Computed values

formula; space group; case; measured; method; result
HfSiO4; Cmmm; -2.4% biaxial strain in the (010) plane; unstrained HfSiO4 (I41/amd): volume 10.73 Å³/atom (diffraction); r²SCAN; volume 9.6 Å³/atom
geikielite (magnesium titanium trioxide); R3̄, no. 148; -; band gap 3.7 eV (298 K); B3PW91; calculated band gap 5.59 eV